formula & symmetry & system & experiment & functional & average volume per atom [A^3/atom] \\
\hline
ordered ZrAs₁.₂₅P₀.₇₅ & Pm, no. 6 & - & - & DFT-LDA & 17.5 \\
baddeleyite-type NbNO & P21/c & -3% uniaxial strain along [001] & unstrained NbNO (P21/c): volume = 10.65 Å³/atom (diffraction) & PET-MAD-S 1.6 (machine-learned potential) & 10.6 \\
Au5Cu3Sn8 & P-3m1 & - & - & DFT (PBE) & 22.5 \\
L10 FeNi & P4/mmm, no. 123 & under uniaxial strain of +1% in the [001] direction & unstrained FeNi (P4/mmm): volume = 11.49 Å³/atom (diffraction) & revPBE & 11.7 \\
HfO₆Si₂ & C222, no. 21 & P = 2 GPa & - & DFT (PBEsol) & 16.6 \\
Ga₃InSSe₃ & P3m1, no. 156 & under uniaxial strain of +4.5% in the [11̄00] direction & - & PET-MAD-S 1.6+D3(BJ) (machine-learned potential) & 25.3 \\
NiPbC & F-43m & - & - & r2SCAN meta-GGA & 15.5 \\
HfO₆Ti₂ & C222, no. 21 & - & - & DFT (PBEsol) & 20.9 \\
V & Im-3m & at 3 GPa & V (Im-3m) at ambient pressure: volume = 13.88 Å³/atom (diffraction) & MEAM (force field) & 13.7 \\
TaCrAlC & P-3m1 & at 5 GPa & - & r2SCAN meta-GGA & 12.4 \\
ordered Sn₀.₅Si₀.₅C & P4̄m2, no. 115 & - & - & DFT (PBEsol) & 12.9 \\
In₂NSb & R3m, no. 160 & - & - & PET-OMat-S (machine-learned potential) & 23.4 \\
CaO₄Rh₂ & Fd3̄m, no. 227 & under uniaxial strain of +3% in the [111] direction & unstrained CaO4Rh2 (Pnma): volume = 10.48 Å³/atom (diffraction) & DFT (PBE) & 13.0 \\
P₂W & C2/m, no. 12 & - & volume = 14.60 Å³/atom (diffraction) & r2SCAN meta-GGA & 14.7 \\
Hf₂LaNaO₆ & P4/mmm, no. 123 & P = 6 GPa & - & DFT (PBEsol) & 13.1 \\
WRuIrPt & Pmm2 & - & - & MACE-MPA-0 (machine-learned potential) & 14.8 \\
Ag₂O₃ & Pn3̄m, no. 224 & - & Ag2O3 (Fdd2): volume = 12.36 Å³/atom (diffraction) & DFT-LDA & 12.0 \\
SbGaNAs & Pmm2 & - & - & PBE+D3(BJ) & 19.3 \\
Al₆CoCu₂Mn₃ & P4/mmm, no. 123 & P = 5 GPa & - & SevenNet-0 (machine-learned potential) & 12.4 \\
B₄Co₃Fe & Pm, no. 6 & under uniaxial strain of +1% in the [001] direction & - & PET-OMat-S (machine-learned potential) & 7.8 \\
AuCu₂Sn & Amm2, no. 38 & (001)-plane biaxial strain: -0.5% & - & DFT (PBE) & 16.5 \\
MnTe & Cmcm, no. 63 & under uniaxial strain of +1.2% in the [010] direction & unstrained MnTe (P63/mmc): volume = 24.89 Å³/atom (diffraction) & DFT (PBEsol) & 20.7 \\
hcp Co & P6₃/mmc, no. 194 & - & volume = 11.08 Å³/atom (diffraction) & DFT (PBEsol) & 10.3 \\
Ba₂O₆TiZr & Amm2, no. 38 & - & - & DFT (PBEsol) & 13.8 \\